Computed values

PET-MAD-S 1.6 (machine-learned potential) run on AgInTe2 in P-4m2 finished: bulk modulus B_0 = 41 GPa; vs experiment: AgInTe2 (I-42d): bulk modulus 34.01 GPa (powder)
LDA run on Hg3S2Se in I-4m2 finished: bulk modulus B_0 = 62 GPa
PBEsol run on Pb2SSe in P4/mmm, #123 finished: bulk modulus B_0 = 56 GPa
PET-OMat-S (machine-learned potential) run on GdYPt2Bi2 in R3m, #160 finished: bulk modulus B_0 = 84 GPa